Simulation summary

crystal, symmetry, case, method, remark, result, observed
monoclinic Hf2Se3Te, C2/m, "Bi atom occupying a Te lattice site, substituted fraction x = 1/4", optB88-vdW, -, density of states within about 0.4 eV of the Fermi level 0.221 states/eV per atom, -
Mg3Ga, -, "(111) slab, t ≈ 12 Å, outermost Ga atoms replaced with Sn", MVS, "doubtful: the run may have ended in a false, metastable or unconverged electronic or spin state", work function 3.6 eV, -
tetragonal Zr2SiAsTe2, P-4m2, -, BEEF-vdW, -, density of states within about 0.4 eV of the Fermi level 0.288 states/eV per atom, -
MgSc2MnO6, R-3, "(11-20) surface, 7.9 Å film", HSE06 hybrid DFT, -, net moment 0.3 μB per atom, -
tetragonal W4Mn, I4/m, "(100) slab, 3.4 Å thick film", DFT (PBEsol), -, density of states within about 0.2 eV of the Fermi level 0.997 states/eV per atom; spin polarisation near the Fermi level -17.23 %; largest spin moment on one atom 2.809 μB, -
hexagonal Pt5In, P-62m, "Fe atom occupying a Pt lattice site (next to 2 In and 10 Pt), substituted fraction x = 1/30", HSE06 hybrid DFT, -, density of states within about 0.4 eV of the Fermi level 0.564 states/eV per atom; spin polarisation near the Fermi level -28.15 %; net spin moment of the cell 9.88 μB; largest spin moment on one atom 3.825 μB, -
monoclinic Cu2C2N2SeS, Pm, -, MACE-MPA-0 (machine-learned potential), -, volume 19 Å³ per atom, -
cubic Nb4SbSe8, F-43m, -, PBEsol+DMFT, -, largest lasting moment of a d shell in the paramagnet 0.320 μB; largest instantaneous moment of a d shell 1.721 μB; mass enhancement of the quasiparticles 1.215, -
monoclinic FePdSb4, P2_1/c, "(010) slab, 6.4 Å thick film", HISS, doubtful: it includes the strain energy of another functional's geometry, surface energy 0.6 J/m², -
Sr4Ti3O10, I4/mmm, "Ga substituting for Ti (site 2 of 2), 8.33% Ga", HSE06 hybrid DFT, -, calculated widest gap near the Fermi level 3.342 eV; calculated gap between filled and empty levels 0.000 eV, "Sr4Ti3O10 (I4/mmm): band gap 3.39 eV (film, 49.3 nm, in the basal plane, ellipsometry and reflectivity)"
cubic BNbO4, F-43m, -, HSE06 hybrid DFT, -, lattice constant a 7.567 Å; density 2.571 g/cm³; mean distance to the nearest neighbour 1.517 Å; shortest distance between two atoms 1.457 Å, "BNbO4 (zircon type, I41/amd): density 5.27 g/cm³ (X-ray density)"
monoclinic BaPtIn2, P2_1/m, -, DFT-LDA, -, density of states within about 0.4 eV of the Fermi level 0.453 states/eV per atom, -
triclinic In4Al4AsP5Sb2, P1, -, SevenNet-l3i5+D3(BJ) (machine-learned potential), -, energy of formation -0.3 eV per atom, -
cubic TaIrZn2, F-43m, "Al atom occupying a Zn lattice site (next to 4 Ir and 4 Zn), substituted fraction x = 1/16", r2SCAN meta-GGA, -, substitution energy -0.6 eV, -
RuGa2, Fddd, -, HLE16, -, calculated gap between filled and empty levels 0.000 eV, -
Co3LiGa2, P4/mmm, -, r2SCAN meta-GGA, doubtful, density of states within about 0.4 eV of the Fermi level 0.569 states/eV per atom; spin polarisation near the Fermi level -41.93 %; shear modulus (Hill average) 42.25 GPa; Young's modulus (Hill average) 114.5 GPa; elastic constant C11 139.4 GPa; elastic constant C12 133.6 GPa, -
tetragonal Mn2AgAl3, P4/mmm, -, DFT (PBEsol), -, density of states within about 0.2 eV of the Fermi level 0.494 states/eV per atom; spin polarisation near the Fermi level -26.30 %; shear modulus (Hill average) 59.81 GPa; Young's modulus (Hill average) 155.5 GPa; elastic constant C11 271.5 GPa; elastic constant C12 50.81 GPa, -
Sr3MgAl8, R3m, "Sn substituting for Al (site 2 of 4), 1 in 32", HISS, doubtful, density of states within about 0.4 eV of the Fermi level 0.435 states/eV per atom, -
tetragonal CoNi4Si10, I4/m, -, SevenNet-l3i5 (machine-learned potential), -, lowest optical phonon at the zone centre (negative if imaginary) 107.0 cm⁻¹, -
CsHg2GaSe4, -, "(001) film, about 9 Å thick (on the ordered crystal's own axes), with Zn for the outermost Hg", r2SCAN meta-GGA, -, electron affinity 3.8 eV, -
Mg5Pd6Sn, P2/m, "Zn substituting for Pd (next to 7 Mg, 6 Pd and 1 Sn), 1 in 12", r2SCAN+D3(BJ)+SOC, -, density of states within about 0.4 eV of the Fermi level 0.340 states/eV per atom, -
monoclinic LaY3S6, P2_1/m, -, HSE06 hybrid DFT, -, lattice constant a 11.07 Å; lattice constant b 4.010 Å; lattice constant c 11.34 Å; density 4.164 g/cm³; mean distance to the nearest neighbour 2.739 Å; β of the conventional cell 108.6 °, -
Ta5Ga3, -, "(100) film, about 10 Å thick", HSE06 hybrid DFT, -, density of states within about 0.2 eV of the Fermi level 0.517 states/eV per atom, -
In5P3As2, R-3m, "(11-20) surface, 5.8 Å film", DFT (PBEsol), -, density of states within about 0.2 eV of the Fermi level 0.497 states/eV per atom, -